First-principles data

According to r2SCAN+rVV10, VO2(ClO2) (space group P1) (remark: without LO-TO splitting) has a highest-frequency Γ mode without LO–TO splitting of 1027 1/cm.
According to r2SCAN meta-GGA, ferroelectric KDP (KH2PO4) (remark: without LO-TO splitting) has a highest-frequency Γ mode without LO–TO splitting of 2616 1/cm.
At the r2SCAN+rVV10 level, RbKSe (space group P-62m) (remark: without LO-TO splitting) shows a highest-frequency Γ mode without LO–TO splitting of 143 1/cm.
According to r2SCAN+rVV10, Ti2O3(C2O4) (space group P2/m) (remark: without LO-TO splitting) has a highest-frequency Γ mode without LO–TO splitting of 1599 1/cm.
At the r2SCAN meta-GGA level, PbZn(SCN)4 (space group C2) (remark: without LO-TO splitting) shows a highest-frequency Γ mode without LO–TO splitting of 2208 1/cm.
At the r2SCAN meta-GGA level, CdCN2 (space group R-3m) (remark: without LO-TO splitting) shows a highest-frequency Γ mode without LO–TO splitting of 2041 1/cm.
At the r2SCAN meta-GGA level, hexagonal Li3Sb (space group P6_3/mmc) (remark: without LO-TO splitting) shows a highest-frequency Γ mode without LO–TO splitting of 426 1/cm.
According to r2SCAN+rVV10, Tl3AgTe2 (space group P2_1/c) (remark: without LO-TO splitting) has a highest-frequency Γ mode without LO–TO splitting of 123 1/cm.
According to HSE06 hybrid DFT, NaCaBi (space group P4/nmm) (remark: without LO-TO splitting) has a highest-frequency Γ mode without LO–TO splitting of 203 1/cm.
At the r2SCAN+rVV10 level, LiBiSe2 (space group Fd-3m) (remark: without LO-TO splitting) shows a highest-frequency Γ mode without LO–TO splitting of 226 1/cm.
According to HSE06 hybrid DFT, beta-SrCN2 (space group R-3m) (remark: without LO-TO splitting) has a highest-frequency Γ mode without LO–TO splitting of 2061 1/cm.
According to r2SCAN meta-GGA, SrHf4(PO4)6 (space group R-3) (remark: without LO-TO splitting) has a highest-frequency Γ mode without LO–TO splitting of 1222 1/cm.
At the r2SCAN meta-GGA level, double perovskite Ca2InNbO6 (remark: without LO-TO splitting) shows a highest-frequency Γ mode without LO–TO splitting of 774 1/cm.
At the r2SCAN meta-GGA level, RhAsTe (space group P213) (remark: without LO-TO splitting) shows a highest-frequency Γ mode without LO–TO splitting of 245 1/cm.
According to r2SCAN meta-GGA, BiAlO3 (space group P4mm) (remark: without LO-TO splitting) has a highest-frequency Γ mode without LO–TO splitting of 683 1/cm.
According to r2SCAN meta-GGA, Zn4TeS3 (space group I-42m) (remark: without LO-TO splitting) has a highest-frequency Γ mode without LO–TO splitting of 311 1/cm.
At the r2SCAN+rVV10 level, RaPbBr4 (space group P4/mmm) (remark: without LO-TO splitting) shows a highest-frequency Γ mode without LO–TO splitting of 131 1/cm.
According to HSE06 hybrid DFT, cubic elpasolite Cs2NaYF6 (remark: without LO-TO splitting) has a highest-frequency Γ mode without LO–TO splitting of 463 1/cm. In experiments on it, the highest zone-centre phonon is 468 cm⁻¹.
At the r2SCAN meta-GGA level, Ag3(SeO4)Cl (space group P-43m) (remark: without LO-TO splitting) shows a highest-frequency Γ mode without LO–TO splitting of 806 1/cm.
According to r2SCAN+rVV10, KNaAl2Se4 (space group P4/mcc) (remark: without LO-TO splitting) has a highest-frequency Γ mode without LO–TO splitting of 436 1/cm.
At the r2SCAN meta-GGA level, CsBaF3 (space group R3c) (remark: without LO-TO splitting) shows a highest-frequency Γ mode without LO–TO splitting of 377 1/cm.
At the r2SCAN meta-GGA level, GeBr2 (space group P-3m1) (remark: without LO-TO splitting) shows a highest-frequency Γ mode without LO–TO splitting of 195 1/cm.
At the r2SCAN meta-GGA level, zircon-type YAsO4 (space group I4_1/amd) (remark: without LO-TO splitting) shows a highest-frequency Γ mode without LO–TO splitting of 884 1/cm. Experimentally, it has a highest zone-centre phonon of 896 cm⁻¹ (Raman).
At the r2SCAN meta-GGA level, BAsO3 (space group P21) (remark: without LO-TO splitting) shows a highest-frequency Γ mode without LO–TO splitting of 1362 1/cm.
At the r2SCAN+rVV10 level, Cs4MgGe3Cl12 (space group R3m) (remark: without LO-TO splitting) shows a highest-frequency Γ mode without LO–TO splitting of 306 1/cm.
According to r2SCAN+rVV10, LaIBr2 (space group P21/m) (remark: without LO-TO splitting) has a highest-frequency Γ mode without LO–TO splitting of 153 1/cm.
At the r2SCAN+rVV10 level, WMoO6 (space group Pc) (remark: without LO-TO splitting) shows a highest-frequency Γ mode without LO–TO splitting of 1054 1/cm.
At the r2SCAN meta-GGA level, K4Ba5W7O28 (space group P-4) (remark: without LO-TO splitting) shows a highest-frequency Γ mode without LO–TO splitting of 942 1/cm.
At the r2SCAN meta-GGA level, AlRhV2O8 (space group Cm) (remark: without LO-TO splitting) shows a highest-frequency Γ mode without LO–TO splitting of 974 1/cm.
According to r2SCAN+D4, HgV2O6 (space group C2/m) (remark: without LO-TO splitting) has a highest-frequency Γ mode without LO–TO splitting of 954 1/cm.
According to r2SCAN+rVV10, TlLuTe2 (space group R-3m) (remark: without LO-TO splitting) has a highest-frequency Γ mode without LO–TO splitting of 140 1/cm.
According to r2SCAN+rVV10, orthorhombic GeSe (remark: without LO-TO splitting) has a highest-frequency Γ mode without LO–TO splitting of 236 1/cm. In experiments on GeSe (gamma, hexagonal layered, P63mc), the highest zone-centre phonon is 269 cm⁻¹ (Raman spectroscopy).